[r²SCAN] LuHf7Os8 [Pm-3m]: average volume per atom = 17.2 Å^3/atom
[AMSET in r2SCAN with spin-orbit coupling] Be3MgTe4 [Pm], temperature: 300, carriers: holes, doping: 19: AMSET-calculated hole mobility μh at 300 K = 168 cm2/V·s, p-type Seebeck coefficient S (10¹⁹ cm⁻³, 300 K, AMSET) = 233 μV K⁻¹, p-type PF_max (AMSET, 300 K) = 15.1 μW/(cm K²)
[r²SCAN] HoSc2Mn9 [R-3m]: average volume per atom = 17.1 Å^3/atom
[r²SCAN] AlSi2 [I41/amd], (112) surface: specific surface energy = 0.78 J m⁻²
[r2SCAN, intrinsic part, bands filled at 300 K] Ir3MgRu2 [P-6m2]: r²SCAN intrinsic SHC for a spin current polarized along its flow direction = 292 ħ/e S/cm, intrinsic spin Hall conductivity calculated with r²SCAN = -134 ħ/e S/cm
[r²SCAN] TlBa2Cd2V3O12 [I41/acd]: density ρ = 5.70 g/cm^3, decomposition energy (negative if stable) = 9 meV/atom, atomisation energy per atom = 5.29 eV atom⁻¹
[HSE06+D3] HgI [P63/mmc]: calculated band-gap energy = 1.73 eV; vs expt.: HgI (I4/mmm): band gap 2.37 eV (at 300 K, by optical absorption, on a single crystal)
[r²SCAN] BaCaSn6 [P4/mmm], (112) surface: specific surface energy = 0.34 J m⁻²
[HSE] Cl2F24In4P4Sn [C2]: calculated band-gap energy = 4.98 eV
[HSE] C6In4Te5 [R3m]: calculated band-gap energy = 0.09 eV
[HSE] ordered Sn0.1Ge0.5Si0.4 [P2_1]: calculated band-gap energy = 0.90 eV
[r2SCAN+rVV10] Ge2PtS2(4-3-11) [R-3]: work function φ = 4.79 eV